Computed values

[DFT (LDA)] Ag in Fm-3m: density of states within about 0.4 eV of the Fermi energy = 0.262 states/eV per atom, ħω_p (directional average) = 9.224 eV, directionally averaged resistivity–mean free path product = 8.307 10⁻¹⁶ Ω m²; vs expt.: plasma energy 9.2 eV (Drude fit with constant interband permittivity)
[DFT (LDA)] monoclinic Hf2S2SeTe in Cm (remark: doubtful: it includes the strain energy of another functional's geometry): enthalpy of formation = -1.36 eV atom⁻¹
[DFT (PBE)] monoclinic Ta2AsP in Cm: ρ = 11.59 g/cm3, mean nearest-neighbour (NN) spacing = 2.555 angstrom, lattice constant a = 12.06 angstrom, unit-cell edge length b = 3.392 angstrom, unit-cell parameter c = 6.827 angstrom, ∠(a, c) of the conventional cell = 106.3 °
[DFT (PBEsol)] monoclinic MnCoP4 in P2/m: volume per atom = 12.5 Å^3/atom
[DFT (LDA)] rhombohedral PdCl2 (palladium(II) chloride) in R-3m (remark: doubtful): density of states within about 0.4 eV of the Fermi energy = 1.395 states/eV per atom
[r2SCAN+rVV10] tetragonal MnFeCo2Ni2 in P4mm, m/n superlattice, m = 1, n = 1: density of states within about 0.4 eV of the Fermi energy = 0.845 states/eV per atom, spin polarization near EF = -49.87 %, maximum atom-resolved spin moment = 3.223 μ_B
[optB88-vdW] PbBr2 (lead bromide), ultrathin sheet, parallel-stacked bilayer, Br on top of Pb: bilayer binding energy = 0.234 J m⁻²
[GFN1-xTB (tight binding)] 1T-titanium disulfide (remark: doubtful: it relaxed to a cell whose proportions differ from the given one's by over 8%): volume per atom = 17.3 Å^3/atom; vs expt.: volume 18.96 Å³/atom (diffraction)
[DFT (LDA)] Ta2SiS2, sheet: calculated band gap Eg = 0.00 eV
[PET-OMat-S (machine-learned potential)] TmFe2SiGe in I4mm, 1 + 1 superlattice: θD from the mean sound velocity = 376.4 K
[DFT (PBEsol)] triclinic HfZrSn2O8 in P-1, m/n superlattice, m = 1, n = 1: conduction-band effective mass = 0.39 mₑ
[SevenNet-0 (machine-learned potential)] trigonal CrSiMo2N4 in P-3m1, m/n superlattice, m = 2, n = 2: volume per atom = 9.4 Å^3/atom
[DFT (PBEsol)] LiCuClBr in Pm, 1 + 1 superlattice: θD from the mean sound velocity = 186.0 K
[hybrid DFT (HSE06)] Bi2Te2Se, sheet, two layers, turned 180°, Te over Te: electron affinity (EA) = 4.39 eV
[RPBE] VMoSSeTe2 in P3m1, 1 + 1 superlattice: magnetic moment = 0.14 μ_B/atom
[PBE+D3(BJ)] monoclinic HfZrS2TeSe in Pm, m/n superlattice, m = 1, n = 1: ρ = 6.058 g/cm3, mean nearest-neighbour (NN) spacing = 2.614 angstrom, lattice constant a = 6.226 angstrom, unit-cell edge length b = 3.710 angstrom, unit-cell parameter c = 6.416 angstrom, ∠(a, c) of the conventional cell = 91.60 °
[rev-vdW-DF2] Be2IBr3 in Cm: volume per atom = 28.3 Å^3/atom
[rSCAN] orthorhombic Ta2NbCN2 in Amm2: density of states within about 0.4 eV of the Fermi energy = 0.233 states/eV per atom
[PET-MAD-S 1.6 (machine-learned potential)] tetragonal LiAg3 in I4/mmm: volume per atom = 16.6 Å^3/atom
[HSEsol] SnZnTe2, ultrathin sheet (remark: doubtful): ionization energy = 6.16 eV
[hybrid DFT (HSE06)] Bi2Te3 (bismuth telluride), ultrathin sheet: calculated band gap Eg = 1.51 eV
[PET-OMAD-S (machine-learned potential)] CsSnP in P63mc: volume per atom = 32.4 Å^3/atom
[DFT (r2SCAN)] orthorhombic AlGaAsP in Pmm2, m/n superlattice, m = 2, n = 2: mh* (harmonic average over directions) = 0.246 mₑ
[PBEsol+D3(BJ)] triclinic InGaAl2As3Sb in P1, m/n superlattice, m = 1, n = 1 (remark: doubtful: it includes the strain energy of another functional's geometry): enthalpy of formation = -0.20 eV atom⁻¹